Computed values

MgCo2Zn3Si2 (magnesium cobalt zinc silicide) [No. 156]
functional: PET-OMat-S (machine-learned potential)
volume: 13.9 Å³/atom

Ag2CdGeSeTe3 [Aem2], Cm order with 42% unlike pairs
functional: r²SCAN
volume: 30.7 Å³/atom

Y2ScGaN4 [C2]
functional: HSE06
volume: 12.7 Å³/atom

SrCaN4 (strontium calcium nitride) [No. 5], at 8 GPa
functional: PBEsol
volume: 12.5 Å³/atom

B6As5Sb [No. 8], +1% biaxial strain in the (001) plane
functional: GFN1-xTB (tight binding)
volume: 13.8 Å³/atom

Cu2CdSiS3Se [Cm]
functional: rev-vdW-DF2+U
volume: 20.2 Å³/atom

C6H10Cl4N4Pt [No. 2]
functional: r²SCAN+D3(BJ)
volume: 12.3 Å³/atom
experiment: volume = 12.15 Å³/atom (293 K, diffraction)

Ga5Al2As5Sb2 [R3m]
functional: r²SCAN
volume: 24.6 Å³/atom

V2S3 (vanadium sulfide) [No. 167]
functional: r²SCAN
volume: 15.6 Å³/atom

Ga5Sb3Se3 [No. 25]
functional: PBEsol
volume: 27.7 Å³/atom

SiIBr2 [C2/m]
functional: rev-vdW-DF2
volume: 36.4 Å³/atom

Sn2STe [No. 38]
functional: SCAN+rVV10
volume: 28.0 Å³/atom

Cs2MoBr5I [No. 107]
functional: r²SCAN
volume: 37.4 Å³/atom

SrInGaO4 (strontium indium gallium oxide) [No. 74]
functional: HSE06
volume: 13.8 Å³/atom

C10H18Br2N4S2Sn [P-1], -2.4% uniaxial strain along [010]
functional: rVV10
remark: doubtful: the cells may differ in a second way, such as a distortion that only some of them made, so their differences needn't come from the stated change
volume: 11.1 Å³/atom
experiment: unstrained C10H18Br2N4S2Sn (P-1): volume = 11.75 Å³/atom (293 K, diffraction)

CaCoGe [Pnma], at 6 GPa
functional: rMS-RPBEl
volume: 16.6 Å³/atom

Y3Sc3RhPbSi [No. 174], -3.6% biaxial strain in the (0001) plane
functional: PBEsol
volume: 22.4 Å³/atom

Y4Ni2ZnGa [R-3m]
functional: HSE06
volume: 21.2 Å³/atom

CuBS2 [No. 4], +1.5% uniaxial strain along [001]
functional: HSE06
volume: 16.3 Å³/atom

RbMgCuTe2 [I-4m2]
functional: OFR2
volume: 28.9 Å³/atom

As4Te3 [No. 166], +0.8% biaxial strain in the (0001) plane
functional: PBEsol
volume: 25.1 Å³/atom

In3Ag2Co2Sb3 [P3m1], -1.2% uniaxial strain along [1-100]
functional: HSE06
volume: 21.2 Å³/atom

Ni-Pt-Cu compound NiPtCu3 [No. 44]
functional: r²SCAN
volume: 12.1 Å³/atom

Ta3SnGe5 (tantalum tin germanide) [No. 5]
functional: PBEsol
volume: 16.6 Å³/atom

Ge9Sn [No. 82], -0.8% biaxial strain in the (001) plane
functional: PET-MAD-S 1.6 (machine-learned potential)
volume: 23.9 Å³/atom

In3PAs2 [Immm]
functional: GFN1-xTB (tight binding)
volume: 19.5 Å³/atom

Al3P2As [No. 156], at 2 GPa
functional: optB88-vdW
volume: 21.1 Å³/atom

Pd-Au-Ag compound PdAu5Ag4 [No. 65]
functional: PBEsol
volume: 16.5 Å³/atom

BeCu2PbTe4 [C2]
functional: PBEsol
volume: 27.1 Å³/atom

Fe-Pt compound Fe5Pt3 [No. 119], at 3 GPa
functional: MACE-MPA-0 (machine-learned potential)
volume: 13.4 Å³/atom

Cu2ZnGeTe3Se [Cm], Cm order with 50% unlike pairs
functional: PBEsol
volume: 25.3 Å³/atom

In7P4Sb3 [No. 160]
functional: optB88-vdW
volume: 31.0 Å³/atom